Calculated properties

CuInO₂ (space group R3m), at 1.5 gigapascals / GGA-PBE / mean atomic volume 14.0 Å^3/atom [observed: CuInO2 (R-3m) at ambient pressure: volume = 13.60 Å³/atom (diffraction)]
CoWP (space group Pnma) / GGA-PBE / a-axis lattice constant 5.790 Å / length of lattice vector b 3.759 Å / c-axis length 6.754 Å / crystallographic density Dx 12.37 g/cm^3 / mean nearest-neighbour distance 2.256 Å / distance from tungsten to the closest atom in its first coordination shell 2.383 Å
HfSSe (space group P3m1) / DFT-LDA / calculated bandgap 0.36 eV
NbWO5 (space group Amm2), +1.2% biaxial strain in the (001) plane / GGA-PBEsol / a-axis lattice constant 3.872 Å / length of lattice vector b 3.853 Å / c-axis length 12.82 Å / crystallographic density Dx 6.195 g/cm^3 / mean nearest-neighbour distance 1.924 Å / distance from niobium to the closest atom in its first coordination shell 1.898 Å
Cu₂PbO₂ (space group C2/c) / SevenNet-0 (machine-learned potential) / mean atomic volume 15.5 Å^3/atom [observed: volume = 15.08 Å³/atom (diffraction)]
HfZr₂TiO₈ (space group C222), +0.8% uniaxial deformation along [001] / PET-OMat-S (machine-learned potential) (remark: without LO-TO splitting) / highest-frequency Γ mode without LO–TO splitting 788 1/cm
NbWSe₄ (space group P6̄m2), -3% uniaxial deformation along [11̄00] / rVV10 / mean atomic volume 21.8 Å^3/atom
Ti6IrAg (space group Pm-3) / GGA-PBEsol / DOS within ~0.2 eV of EF 1.309 states/eV per atom
Sc₃BN₄ (space group Pm) / GGA-PBE / me* 0.91 m0
C40 NbSi2 (space group P6222) / revPBE / DOS within ~0.2 eV of EF 0.363 states/eV per atom
Re₂Se₃Te (space group P3m1) / PBE+D3(BJ) / total magnetic moment per atom 0.05 μB per atom
La₃TiAl₂O₉ (space group P4/mmm) / AM05+U / DOS within ~0.4 eV of EF 0.155 states/eV per atom / DOS spin polarization near EF 62.67 % / maximum spin magnetic moment on a single atom 0.698 μ_B
TaO₂ (space group R3̄m) / DFT-LDA / DOS within ~0.2 eV of EF 0.706 states/eV per atom / ⟨vF⟩ 3.155 10⁵ m/s
rock-salt ScSe (space group Fm3̄m), +2.4% uniaxial deformation along [111] / GGA-PBE / mean atomic volume 20.7 Å^3/atom [observed: unstrained ScSe (Fm-3m): volume = 20.09 Å³/atom (diffraction)]
ScGaN₂ (space group P3m1), +1% (112̄0) biaxial strain / GGA-PBE / a-axis lattice constant 3.410 Å / c-axis length 5.366 Å / crystallographic density Dx 4.427 g/cm^3 / mean nearest-neighbour distance 2.013 Å / distance from scandium to the closest atom in its first coordination shell 2.061 Å / longest Sc–neighbour distance in the first coordination sphere 2.163 Å
FePtNi₂ (space group R3̄m), +0.5% uniaxial deformation along [0001] / GGA-PBEsol / mean atomic volume 12.1 Å^3/atom